DFT results

| Crystal | Symmetry | experiment | Method | Electronic band gap at the r2SCAN level without SOC [eV] |
|---|---|---|---|---|
| MgSiSe₃ | P2₁/c, No. 14 | - | r2SCAN | 2.25 |
| CdZnSe2 | P3m1 | CdZnSe2 (alloy, F-43m): band gap 2.1 eV (experimental value quoted from Adachi's 2009 compilation) | r2SCAN | 1.27 |